{"compound": "Sn5C4Ge", "space_group": "R3m", "method": "rev-vdW-DF2", "mean atomic volume [Å3/atom]": 18}
{"compound": "lead(II) bromide", "system": "2D slab", "method": "GLLB-SC", "calculated direct band gap [eV]": 5.291}
{"compound": "TaWS4", "system": "sheet, +1.5% uniaxial strain in its plane, at right angles to a shortest lattice vector", "method": "DFT-r2SCAN", "remark": "without LO-TO splitting", "top zone-centre optical mode [cm^-1]": 403}
{"compound": "TiSeS", "space_group": "P-3m1", "system": "+1.6% uniaxial strain along [11-20]", "method": "GFN1-xTB (tight binding)", "remark": "doubtful: it relaxed to a cell whose proportions differ from the given one's by over 8%", "calculated E_gap [eV]": 0.0}
{"compound": "intermetallic LuCoGa5", "space_group": "P4/mmm", "method": "DFT-PBEsol", "electronic DOS in a window of about ±0.2 eV centered on the Fermi energy [states/eV per atom]": 0.301}
{"compound": "rhodium triantimonide", "space_group": "Im-3", "system": "on the lattice of CoSb3", "method": "HSE03", "calculated E_gap [eV]": 0.2}
{"compound": "magnesium cadmium oxide Mg2Cd3O5", "space_group": "R3m", "method": "DFT-PBE", "formation energy per atom [eV per atom]": -1.6}
{"compound": "tantalum niobium oxide Ta3NbO10", "space_group": "Pm", "system": "-0.5% uniaxial strain along [010]", "method": "DFT-PBE", "mean atomic volume [Å3/atom]": 14}
{"compound": "magnesium cadmium sulfide MgCd4S5", "space_group": "I-4m2", "method": "DFT-PBEsol", "ρ_calc [g/cc]": 4.330, "avg. NN distance rNN [angstrom]": 2.502, "lattice parameter along the a axis [angstrom]": 4.106, "cell parameter along the c axis [angstrom]": 28.85, "mean distance between the sulfur site and the 4 closest atoms [angstrom]": 2.510}
{"compound": "GeCSi2O8", "space_group": "C2", "method": "MACE-MPA-0 (machine-learned potential)", "formation energy per atom [eV per atom]": -2.1}
{"compound": "InTaN2O", "space_group": "C2/m", "method": "PET-OMat-S (machine-learned potential)", "mean atomic volume [Å3/atom]": 12}
{"compound": "boron phosphide", "system": "2D slab", "method": "GFN1-xTB (tight binding)", "average in-plane Young's modulus of the sheet [N/m]": 124.7}
{"compound": "TiO2-II", "space_group": "Pbcn", "system": "-1% uniaxial strain along [001]", "method": "GFN1-xTB (tight binding)", "calculated direct band gap [eV]": 2.047, "observed": "unstrained TiO2 (anatase, I41/amd): smallest direct gap 3.98 eV (experiment quoted from earlier work)"}
{"compound": "cadmium indium aluminum oxide CdInAlO4", "space_group": "Imma", "system": "+4.5% biaxial strain in the (001) plane, other dimensions held", "method": "DFT (LDA)", "CBM effective mass [m₀]": 0.16}
{"compound": "Cd2AsBr", "space_group": "R3m", "method": "PET-OMat-S (machine-learned potential)", "shear modulus (VRH average) [GPa]": 8.04, "VRH Young's modulus [GPa]": 21.32, "elastic stiffness c11 [GPa]": 55.85, "elastic stiffness c12 [GPa]": 29.73, "elastic stiffness c13 [GPa]": 7.98, "elastic stiffness c33 [GPa]": 18.75}
{"compound": "TaSiC2", "space_group": "P6_3mc", "method": "DFT-PBE", "mean atomic volume [Å3/atom]": 12}
{"compound": "tungsten(VI) oxide", "space_group": "P4/nmm", "system": "-0.75% biaxial strain in the (001) plane", "method": "DFT-PBEsol", "strain energy per atom [meV atom⁻¹]": 2.495, "average in-plane stress (tensile positive) [GPa]": -3.491}
{"compound": "intermetallic HfTlAlBi2", "space_group": "P-4m2", "system": "-2.4% biaxial strain in the (100) plane", "method": "PET-OMAD-S (machine-learned potential)", "mean atomic volume [Å3/atom]": 30}
{"compound": "WGePt", "space_group": "I4mm", "method": "WC", "electronic DOS in a window of about ±0.2 eV centered on the Fermi energy [states/eV per atom]": 0.583, "avg. Fermi velocity vF [10⁵ m/s]": 4.131}
{"compound": "Mg2Cu2SiGeO8", "space_group": "Imm2", "method": "DFT-PBEsol", "lattice parameter along the a axis [angstrom]": 5.737, "b lattice parameter [angstrom]": 5.932, "cell parameter along the c axis [angstrom]": 8.058, "ρ_calc [g/cc]": 4.897, "avg. NN distance rNN [angstrom]": 1.808, "d_min(Si–first shell) [angstrom]": 1.667}
{"compound": "magnesium zinc oxide MgZnO2", "space_group": "Cmmm", "method": "PBE+D3", "mean atomic volume [Å3/atom]": 13}
{"compound": "BaSrHfZrO6", "space_group": "F-43m", "method": "SevenNet-l3i5 (machine-learned potential)", "mean atomic volume [Å3/atom]": 15}
{"compound": "LiSbO2", "space_group": "Pmma", "method": "DFT-PBE", "calculated E_gap [eV]": 1.7}
{"compound": "Sn2Ge5Si", "space_group": "R3m", "method": "DFT-r2SCAN", "lattice parameter along the a axis [angstrom]": 4.162, "cell parameter along the c axis [angstrom]": 40.73, "ρ_calc [g/cc]": 5.127, "avg. NN distance rNN [angstrom]": 2.501}